Simulation summary

According to PET-MAD-S 1.6 (machine-learned potential), Zn₃SnTe₄ (space group Pm3̄m) has a shear modulus (Hill average) of 32.48 GPa, a Young's modulus (Hill average) of 81.32 GPa, a highest zone-centre vibration of the computed cell of 137.5 cm⁻¹, a Poisson's ratio (Hill average) of 0.252, a longitudinal speed of sound in a polycrystal of 3.832 km/s and a transverse speed of sound in a polycrystal of 2.206 km/s. When AlGa3N4 (alloy, P63mc) is measured, the band gap is 3.95 eV (film, 106 nm, 300 K, spectroscopic ellipsometry). At the HSE06@PBE level, the (010) surface of AlGa3N4 (space group Cm) (8.0 Å film) shows a calculated smallest direct gap of 3.039 eV. At the GGA-PBE level, a NiCuAl₂(110) slab (space group P4/mmm) (slab thickness = 4.1 Å) shows a surface energy of 1.3 J/m². According to HSE, a sheet of BiInSe2Te (space group R3m) (2 layers) (remark: doubtful) has an ionization potential of 5.7 eV. At the GGA-PBEsol level, an YNbO₄(001) slab (space group P2/c) (slab thickness = 5.3 Å) shows an ionization potential of 7.3 eV. According to GGA-PBEsol, Sc substituting for Sr (site 1 of 2) in Sr₃NbTi₂O₉ (space group P4/mmm) (1 in every 6 substituted) (remark: doubtful: the average over energy may be far from the value at the Fermi level itself, and can even change the other way) has a density of states within about 0.4 eV of the Fermi level of 0.275 states/eV per atom. In experiments on YN (Fm-3m), the band gap is 1.5 eV. According to B3LYP, rock-salt YN (space group Fm3̄m) has a calculated band gap of 1.6 eV. At the HSE06@PBE level, a 2D form of In₂SeS (space group P3m1) (2-layer) shows an ionization potential of 6.2 eV. At the GGA-PBEsol level, the (100) surface of GaPb2Sn2 (space group P2/c) (18.3 Å film) shows a mean distance to the nearest neighbour of 2.901 Å, a distance between the film's outermost nuclei of 15.45 Å and a shortest distance between two atoms of 2.815 Å. In the lab, Ti2N (P42/mnm) shows a = 4.945, c = 3.034 Å (rutile) and a density of 4.913 g/cm³ (X-ray density). At the GGA-PBE level, ε-Ti₂N (space group P4₂/mnm) shows a lattice constant a of 4.953 Å, a lattice constant c of 3.034 Å, a density of 4.898 g/cm³, a mean distance to the nearest neighbour of 2.079 Å and a shortest distance between two atoms of 2.079 Å. At the SCAN level, HfZrTiWSi₈ (space group P2) shows a density of states within about 0.4 eV of the Fermi level of 0.289 states/eV per atom. According to GGA-PBEsol, a neutral vacancy on the La sublattice in LaGaO₃ (space group Imma) (cell size N_atoms = 30) has a mean outward shift of the defect site's first shell of neighbours of 0.243 Å and a largest shift of a host atom of 0.261 Å. According to PBE+D3(BJ), a sheet of PbF4 (space group I4/mmm) (2 layers) has an ionization potential of 10.6 eV. According to r²SCAN, a LaCu₂Si₂(100) slab (space group I4/mmm) (slab thickness = 8.3 Å) has a density of states within about 0.2 eV of the Fermi level of 0.446 states/eV per atom. According to LDA, a VSi₂(001) slab (space group Fddd) (slab thickness = 6.2 Å) has a density of states within about 0.2 eV of the Fermi level of 1.062 states/eV per atom. At the HSE06@PBE level, Bi substituting for As (site 4 of 4) in GaAlAs2 (space group Cm) (under -0.8% of biaxial strain in the (100) plane ({0001} on the underlying hexagonal axes), 1 in 16) shows a calculated widest gap near the Fermi level of 1.258 eV and a calculated gap between filled and empty levels of 1.258 eV. According to GGA-PBE, B₆As₂PSb₃ (space group P31m) has a Vickers hardness (empirical estimate) of 15.48 GPa, a longitudinal speed of sound in a polycrystal of 6.843 km/s, a transverse speed of sound in a polycrystal of 4.370 km/s and an elastic Debye temperature of 570.4 K. Experiment gives the (110) surface of ZnSe (F-43m) an ionisation energy of 6.82 eV ((110) face). According to HSE, a zinc-blende ZnSe(110) slab (slab thickness = 10.0 Å) has an ionization potential of 6.3 eV. As measured, HfC (phase not stated) has a mean surface energy of 2.13 J/m² (1723 K, multiphase equilibrium). According to PET-MAD-S 1.6 (machine-learned potential), a rock-salt HfC(110) slab (space group Fm3̄m) (slab thickness = 11.3 Å) has a surface energy of 3.8 J/m². Measurements on PtTe2 (layered 1T, P-3m1) find a band gap of 0.5 eV (monolayer, scanning tunneling spectroscopy). According to r²SCAN+SOC, the (10-10) surface of PtTe2 (space group P-3m1) (3.5 Å film) has a calculated smallest direct gap of 1.321 eV. According to r²SCAN, a neutral Zr interstitial in ZrO2 (space group P42/nmc) (24-atom cell, Zr-rich) has a defect formation energy of 3.4 eV. At the r²SCAN level, GeC₇ (space group P4̄3m) shows a shear modulus (Hill average) of 329.9 GPa, a Young's modulus (Hill average) of 744.0 GPa, an energy of mixing from Ge and C in the Fd-3m structure of 703.6 meV/atom, a Poisson's ratio (Hill average) of 0.128, a Vickers hardness (empirical estimate) of 49.81 GPa and a longitudinal speed of sound in a polycrystal of 13.02 km/s. At the GGA-PBEsol level, the (001) surface of SrCaSi (space group Pnma) (4.5 Å film) shows an ionization potential of 2.1 eV. According to r²SCAN+D3(BJ)-ATM, Sb substituting for Te in Pt2S2SeTe (space group Pm) (1 in 8) (remark: doubtful: it includes the strain energy of another functional's geometry) has a substitution energy of -0.2 eV. According to MACE-MPA-0 (machine-learned potential), SnSiO₄ (space group C2) has a shear modulus (Hill average) of 19.37 GPa, a Young's modulus (Hill average) of 48.98 GPa and a highest zone-centre vibration of the computed cell of 1105 cm⁻¹. At the PBEsol+D3(BJ) level, a neutral vacancy on the Cl sublattice in LiCl (space group Immm) ((110)-oriented, in-plane biaxial strain of -2%, supercell size 32 atoms) shows a net spin moment of the cell of 1 μB and a largest spin moment on one atom of 0.016 μB. According to GGA-PBE, a MnZnOTe(112̄0) slab (space group P3m1) (slab thickness = 7.8 Å) has an ionization potential of 4.8 eV. At the r²SCAN level, a neutral Mn-on-Sr antisite in K2NiF4-type Sr₂MnO₄ (cell size N_atoms = 28) shows a net spin moment of the cell of 5 μB. At the SCAN level, an InAl₂As₃(010) slab (space group Imm2) (slab thickness = 6.2 Å) (remark: doubtful: it includes the strain energy of another functional's geometry) shows a surface energy of 0.9 J/m². According to GGA-PBE, a SnBi(001) slab (space group Cmce) (slab thickness = 6.5 Å) (remark: doubtful: it includes the strain energy of another functional's geometry) has a surface energy of 0.3 J/m². At the r²SCAN level, a neutral Sn-on-Bi antisite (site 2 of 4) in a sheet of SnGeBi₄Se₄Te₄ (cell size N_atoms = 28) shows a calculated widest gap near the Fermi level of 0.446 eV and a calculated gap between filled and empty levels of 0.000 eV. At the GGA-PBE level, a B2 ScRu(110) slab (space group Pm3̄m) (slab thickness = 6.8 Å) shows a surface energy of 1.9 J/m².